| Formula | Space group | Theory | Result | observed |
|---|---|---|---|---|
| monoclinic Hg$_{3}$O$_{2}$Cl$_{2}$ | No. 14 | r²SCAN | V/N 19.8 Å³/atom | volume 19.73 Å³/atom (diffraction) |
| CaO2 | C2/c | r²SCAN | mean surface energy of the equilibrium morphology 0.68 J/m²; area fraction of the dominant facet family in the Wulff shape 61 %; ECS flatness 1.27; elongation of the equilibrium morphology 1.03; sphericity Ψ of the equilibrium particle shape 0.80; energy of formation for a particle 5 nanometres in size -2.076 eV atom⁻¹ | - |